At the DFT-r2SCAN level, Ta_W in ω-tungsten diboride (substituted fraction x = 1/16) shows an average DOS within approximately ±0.4 eV of the Fermi level of 0.251 states/eV per atom.
According to DFT-r2SCAN, triclinic Nb2Cu3O8 [No. 2] (remark: not the ground state) has an average DOS within approximately ±0.4 eV of the Fermi level of 0.045 states/eV per atom, a spin polarization P close to the Fermi level of -26.60 % and a largest atomic spin magnetic moment of 0.681 μ_B. As measured, it has an ordered moment of 0.89 μB (for Cu, the larger of two copper sites' moments, at 1.6 K, by neutron diffraction, on a powder).
At the DFT (LDA) level, InSb2Te3Se [Pm] shows an average DOS within approximately ±0.4 eV of the Fermi level of 0.379 states/eV per atom.
According to vdW-DF2, TiCoAl4 [Amm2] has an average DOS within approximately ±0.4 eV of the Fermi level of 0.562 states/eV per atom.
At the optB88-vdW level, Cd substituting for Ge in Hf4Co7Ge6 [Im-3m] (1 in 12) shows an average DOS within approximately ±0.4 eV of the Fermi level of 0.465 states/eV per atom.
At the DFT-PBEsol level, Nb_Ta in tetragonal PtTa2 [No. 140] (substituted fraction x = 1/16) shows an average DOS within approximately ±0.4 eV of the Fermi level of 0.759 states/eV per atom.
According to HISS, tetragonal RuAsO4 [No. 109] has an average DOS within approximately ±0.4 eV of the Fermi level of 0.201 states/eV per atom.
According to SCAN, tetragonal Cr5B2Ge [No. 140] has an average DOS within approximately ±0.4 eV of the Fermi level of 0.957 states/eV per atom.
According to DFT-PBEsol, orthorhombic BiPtSe [No. 31] (remark: doubtful: the average over energy may be far from the value at the Fermi level itself, and can even change the other way) has an average DOS within approximately ±0.4 eV of the Fermi level of 0.452 states/eV per atom.
At the DFT-r2SCAN level, a neutral Ga-on-Hf antisite (6-fold site) in Hf3GaC2 [P63/mmc] (36-atom cell) shows an average DOS within approximately ±0.4 eV of the Fermi level of 0.231 states/eV per atom.
According to DFT-r2SCAN, V_Ta× (4-fold site) in orthorhombic Ta4SiC2 [No. 63] (42-atom host supercell) has an average DOS within approximately ±0.4 eV of the Fermi level of 0.335 states/eV per atom.
According to optB88-vdW, Pb substituting for Sn (6-fold site) in SrRuSn3 [I4mm] (1 in 15) (remark: doubtful: the cells may differ in a second way, such as a distortion that only some of them made, so their differences needn't come from the stated change) has an average DOS within approximately ±0.4 eV of the Fermi level of 0.611 states/eV per atom.
According to rev-vdW-DF2, trigonal Sn2Ge2SSe7 [No. 156] has an average DOS within approximately ±0.4 eV of the Fermi level of 0.289 states/eV per atom.
At the DFT-PBEsol level, tetragonal MnCuTe2 [No. 115] shows an average DOS within approximately ±0.4 eV of the Fermi level of 0.411 states/eV per atom, a spin polarization P close to the Fermi level of 75.38 % and a largest atomic spin magnetic moment of 3.909 μ_B.
According to DFT-r2SCAN, V_C× (next to 3 Al and 3 Ti) in rhombohedral Ti2Al4C5 [No. 166] (33-atom host supercell) has an average DOS within approximately ±0.4 eV of the Fermi level of 0.190 states/eV per atom.
At the LAK level, Mg_Li in orthorhombic CaLiSi2 [No. 62] (dopant: Mg, 25%) shows an average DOS within approximately ±0.4 eV of the Fermi level of 0.224 states/eV per atom.